Simulation summary

At the r2SCAN+U level, Na2Ni2TeO6 (space group Pnma) shows a largest atomic moment of 1.68 μB, a magnetisation of 0.00 T and a lead of parallel spins over the best other order of -4 meV per magnetic atom.
According to r²SCAN, Cr(SeO3)2 (space group P-3) has a largest atomic moment of 1.70 μB, a magnetisation of 0.00 T and a lead of parallel spins over the best other order of -1 meV per magnetic atom.
At the r2SCAN+U level, Ba2NiTeO6 (space group R-3m) shows a largest atomic moment of 1.68 μB, a magnetisation of 0.00 T and a lead of parallel spins over the best other order of -13 meV per magnetic atom.
At the r²SCAN level, CsMo(CO3)2 (space group R-3) shows a largest atomic moment of 1.73 μB, a magnetisation of 0.00 T and a lead of parallel spins over the best other order of -3 meV per magnetic atom.
According to r²SCAN, SrNiPt (space group Imma) has a largest atomic moment of 0.25 μB, a magnetisation of 0.05 T, a size of the spin polarisation at Fermi level of 2 % and a lead of parallel spins over the best other order of 1 meV per magnetic atom.
In experiments on MnGeN2 (Pna21), the ordered moment is 3.5 μB (for Mn, 298 K). According to r2SCAN+rVV10, wurtzite-derived MnGeN2 has a largest atomic moment of 3.84 μB, a magnetisation of 0.00 T and a lead of parallel spins over the best other order of -236 meV per magnetic atom.
At the r2SCANh level, Na2Mn2Cl7 (space group C2/m) shows a largest atomic moment of 4.11 μB, a magnetisation of 0.40 T and a lead of parallel spins over the best other order of 0.0 meV per magnetic atom.
According to r²SCAN, CaCo2MnO6 (space group P-6c2) has a largest atomic moment of 2.54 μB, a magnetisation of 0.31 T and a lead of parallel spins over the best other order of 0.0 meV per magnetic atom.
At the r2SCAN+U level, CsCoF3 (space group P6_3/mmc) (remark: the magnetic order is undecided) shows a largest atomic moment of 2.63 μB, a magnetisation of 0.39 T and a lead of parallel spins over the best other order of 0.0 meV per magnetic atom.
According to r²SCAN, Hf3Ti2Ir3 (space group P63/mcm) (remark: the magnetic order is undecided) has a largest atomic moment of 0.25 μB, a magnetisation of 0.00 T, a size of the spin polarisation at Fermi level of 0.0 % and a lead of parallel spins over the best other order of -2 meV per magnetic atom.
According to r2SCAN+rVV10, HfMo3Mn3 (space group P-6m2) has a largest atomic moment of 2.85 μB, a magnetisation of 0.00 T, a size of the spin polarisation at Fermi level of 0.0 % and a lead of parallel spins over the best other order of -124 meV per magnetic atom.
At the r²SCAN level, Mn3Rh4Ge (space group I4/mmm) shows a largest atomic moment of 3.89 μB, a magnetisation of 1.42 T, a size of the spin polarisation at Fermi level of 57 % and a lead of parallel spins over the best other order of 39 meV per magnetic atom.
At the r²SCAN level, LaGdC4 (space group Cmmm) shows a largest atomic moment of 6.96 μB, a magnetisation of 0.00 T, a size of the spin polarisation at Fermi level of 0.0 % and a lead of parallel spins over the best other order of -12 meV per magnetic atom.
At the r2SCAN+U level, RbFeF5 (space group P4/m) shows a largest atomic moment of 3.26 μB, a magnetisation of 0.00 T and a lead of parallel spins over the best other order of -93 meV per magnetic atom.
At the r²SCAN level, Sr4ZnTiOs2O12 (space group P-1) shows a largest atomic moment of 1.24 μB, a magnetisation of 0.00 T and a lead of parallel spins over the best other order of -81 meV per magnetic atom.
At the r2SCAN+rVV10 level, FePbAs (space group P4/nmm) shows a largest atomic moment of 2.93 μB, a magnetisation of 0.54 T, a size of the spin polarisation at Fermi level of 35 % and a lead of parallel spins over the best other order of 4.4 meV per magnetic atom.
At the r²SCAN level, Sr3CaV4O12 (space group I4/mmm) (remark: the magnetic order is undecided) shows a largest atomic moment of 0.68 μB, a magnetisation of 0.00 T, a size of the spin polarisation at Fermi level of 0.0 % and a lead of parallel spins over the best other order of 0.0 meV per magnetic atom.
According to r2SCAN+rVV10, Rb2Ba2V3F12 (space group R-3) (remark: the magnetic order is undecided) has a largest atomic moment of 2.05 μB, a magnetisation of 0.12 T and a lead of parallel spins over the best other order of -190 meV per magnetic atom.
At the GGA-PBE level, VP2O7 (space group P2_1) shows a largest atomic moment of 0.79 μB, a magnetisation of 0.09 T and a lead of parallel spins over the best other order of 3 meV per magnetic atom.
According to r2SCAN+U, Ca2NiF7 (space group C2/m) has a largest atomic moment of 0.89 μB, a magnetisation of 0.00 T and a lead of parallel spins over the best other order of -82.1 meV per magnetic atom.
At the r2SCAN+U level, VOBr2 (space group Ama2) (remark: the magnetic order is undecided) shows a largest atomic moment of 0.77 μB, a magnetisation of 0.13 T and a lead of parallel spins over the best other order of 0.1 meV per magnetic atom.
According to r²SCAN, CeFe8Rh4 (space group I4/mmm) has a largest atomic moment of 3.11 μB, a magnetisation of 1.53 T and a size of the spin polarisation at Fermi level of 50 %.
Experiment gives CuCr2Se4 (Fd-3m) an ordered moment of 2.8079 μB (spinel, for Cr, 4.2 K, B site) and a saturation moment per atom of 0.706 μB (spinel, 4 K). According to r²SCAN, spinel CuCr2Se4 has a largest atomic moment of 2.86 μB, a magnetisation of 0.44 T, a size of the spin polarisation at Fermi level of 52 % and a lead of parallel spins over the best other order of 38 meV per magnetic atom.
According to r2SCAN+rVV10, MnFeO3(OH) (space group P2) has a largest atomic moment of 3.83 μB, a magnetisation of 0.39 T and a lead of parallel spins over the best other order of -113 meV per magnetic atom.
According to r²SCAN, Co3NiN (space group Pm-3m) has a largest atomic moment of 1.61 μB, a magnetisation of 1.31 T and a size of the spin polarisation at Fermi level of 81 %.
At the r2SCAN+U level, LiCo2CrO4 (space group P2/m) shows a largest atomic moment of 2.61 μB, a magnetisation of 1.44 T and a lead of parallel spins over the best other order of 14.8 meV per magnetic atom.
At the r²SCAN level, CrCoB8 (space group P2/m) shows a largest atomic moment of 0.73 μB, a magnetisation of 0.00 T, a size of the spin polarisation at Fermi level of 0.0 % and a lead of parallel spins over the best other order of -21 meV per magnetic atom.
When Mn2O3 (Pbca) is measured, the ordered moment is 4.2 μB (for Mn, 2 K, neutron powder diffraction). At the r²SCAN level, Mn2O3 (space group C2/c) shows a largest atomic moment of 3.17 μB, a magnetisation of 0.00 T and a lead of parallel spins over the best other order of -53.5 meV per magnetic atom.
At the r²SCAN level, NiIrB (space group Fdd2) (remark: the magnetic order is undecided) shows a largest atomic moment of 0.35 μB, a magnetisation of 0.12 T, a size of the spin polarisation at Fermi level of 30 % and a lead of parallel spins over the best other order of 1 meV per magnetic atom.
At the r²SCAN level, CdInCrS4 (space group Imma) shows a largest atomic moment of 2.79 μB, a magnetisation of 0.00 T and a lead of parallel spins over the best other order of -9 meV per magnetic atom.
At the r2SCAN+U level, Y2MgCoO6 (space group P2_1/c) shows a largest atomic moment of 0.98 μB, a magnetisation of 0.00 T and a lead of parallel spins over the best other order of -1 meV per magnetic atom.
At the GGA-PBE level, NaVCl3 (space group P6_322) shows a largest atomic moment of 2.27 μB, a magnetisation of 0.00 T and a lead of parallel spins over the best other order of -198 meV per magnetic atom.